Simulation summary

hexagonal Ca3SeC3 [P-6m2, No. 187] / hybrid DFT (HSE06) / lowest optical phonon frequency at Γ (imaginary shown as negative) 88.92 cm-1
wurtzite InP [P63mc], -2.4% biaxial strain in the (11-20) plane, other dimensions held / hybrid DFT (HSE06) / calculated direct band gap 1.726 eV [experimental value: InP (P63mc): band gap = 1.42 eV (nanostructure, 300 K, photoluminescence)]
Bi4S4I3Cl [P3m1] / PET-OMat-S+D3(BJ) (machine-learned potential) / bulk elastic modulus 22 GPa
trigonal SrLaAg2Ge2 [P-3m1, No. 164] / r2SCAN+SOC / average volume per atom 25.0 Å³/atom
hexagonal ZrPtGa [P6_3/mmc, No. 194], +0.75% uniaxial strain along [11-20] / r2SCAN+SOC / D(E) averaged from about 0.2 eV below to about 0.2 eV above EF 0.551 states/eV per atom / total energy per atom referenced to zero strain 0.671 meV per atom / longitudinal stress in uniaxial tension (+) or compression (−) 1.604 GPa
Cs2K3NaH4F2 [C2], +1.5% biaxial strain in the (001) plane / DFT (PBEsol) / total energy per atom referenced to zero strain 0.903 meV per atom / direction-averaged in-plane stress σip (positive for tension) 0.415 GPa
cubic Ca3AsBr3 [Pm-3m, No. 221] / r2SCAN+D3(BJ) (remark: without LO-TO splitting) / highest optical phonon frequency at Γ 204 cm-1
Rb4PdPtH4 [Cmmm] / hybrid DFT (HSE06) (remark: doubtful: it includes the strain energy of another functional's geometry) / E_form -0.33 eV atom⁻¹
cubic Ba2AuAs [Fm-3m, No. 225] / DFT-LDA (remark: without LO-TO splitting) / highest optical phonon frequency at Γ 112 cm-1
orthorhombic ordered Ga0.5Al0.5BN2 [Amm2, No. 38], -0.75% biaxial strain in the (001) plane / DFT (r2SCAN) / total energy per atom referenced to zero strain 1.619 meV per atom / direction-averaged in-plane stress σip (positive for tension) -3.827 GPa
monoclinic ordered Sr0.25Ca0.75Ge [Cm, No. 8], -2% uniaxial strain along [100] / hybrid DFT (HSE06) / calculated energy band gap 0.00 eV
rhombohedral ordered In0.4Ga0.6As0.4Sb0.6 [R3m, No. 160] / r2SCAN0 / calculated direct band gap 0.513 eV
monoclinic BaAg2SiS2Te2 [C2, No. 5] / DFT (PBEsol) (remark: without LO-TO splitting) / highest optical phonon frequency at Γ 517 cm-1
orthorhombic B3AlN3As [Amm2, No. 38], at 1.5 GPa / AM05 / D(E) averaged from about 0.2 eV below to about 0.2 eV above EF 0.106 states/eV per atom
NbMoGe2Si2 [Amm2] / hybrid DFT (HSE06) / D(E) averaged from about 0.2 eV below to about 0.2 eV above EF 0.242 states/eV per atom
trigonal NbMoSe3Te [P3m1, No. 156] / rVV10 / E_form -0.58 eV atom⁻¹